When CsRbSn₂O₃ (#5) is calculated with PBEsol, the calculated smallest direct gap is 1.333 eV. Experiment gives SrIn2P2 (P63/mmc) a volume of 25.86 Å³/atom (90 K, diffraction). We ran PBEsol on SrIn₂P₂ (#166) and found that its volume is 26 Å³/atom. We ran B3PW91 on Ra2AuInO4 (P4/mmm) (+1.5% biaxial strain in the (110) plane) and found that its calculated smallest direct gap is 2.981 eV. We ran HISS on Li₂TlGaS₄ (#82) (in the Li₂TlGaSe₄ lattice) and found that its calculated smallest direct gap is 2.858 eV. We ran r2SCAN on MoAlO₄ (#65) (in the MoInO₄ lattice) and found that its calculated band gap is 0.7 eV. When ordered Cs₀.₂₅Rb₀.₂₅K₀.₅I (#10) is calculated with DSH, the calculated smallest direct gap is 6.557 eV. We ran PBEsol+DMFT on W₂CoIr₃ (#166) (remark: not the ground state) and found that its largest lasting moment of a d shell in the paramagnet is 0.578 μB, its largest instantaneous moment of a d shell is 1.544 μB and its mass enhancement of the quasiparticles is 1.276. When TiPt6Pd (P4/mmm) (+2% biaxial strain in the (001) plane) is calculated with r2SCAN, the lowest optical phonon at the zone centre (negative if imaginary) is 86.82 cm⁻¹. We ran PET-OMAD-S (machine-learned potential) on chalcopyrite BeGeP₂ and found that its formation energy is -0.3 eV/atom. When LaTiNi2Ge2 (P-3m1) is calculated with MS0, the density of states within about 0.2 eV of the Fermi level is 0.587 states/eV per atom. We ran PBEsol on RhNiP (#216) and found that its elastic constant C44 is 65.05 GPa, its Poisson's ratio (Hill average) is 0.366, its longitudinal speed of sound in a polycrystal is 6.192 km/s, its transverse speed of sound in a polycrystal is 2.846 km/s and its elastic Debye temperature is 408.9 K. When Au₂Cu (#139) is calculated with HISS, the volume is 16 Å³/atom. We ran SCAN+rVV10 on TlGaSSe (#12) and found that its calculated smallest direct gap is 1.020 eV. When ordered Cs₀.₅Rb₀.₅LiSe (#99) (in the CsKLi₂Se₂ lattice) is calculated with mBEEF, the calculated band gap is 3.2 eV. When AuSnSb₂ (#65) (at a pressure of 0.5 GPa) is calculated with r2SCAN, the volume is 26 Å³/atom. We ran r2SCAN on IrO₂ (#136) (-2.4% equibiaxial strain in (110)) and found that its strain normal to the (110) plane is 1.404 %.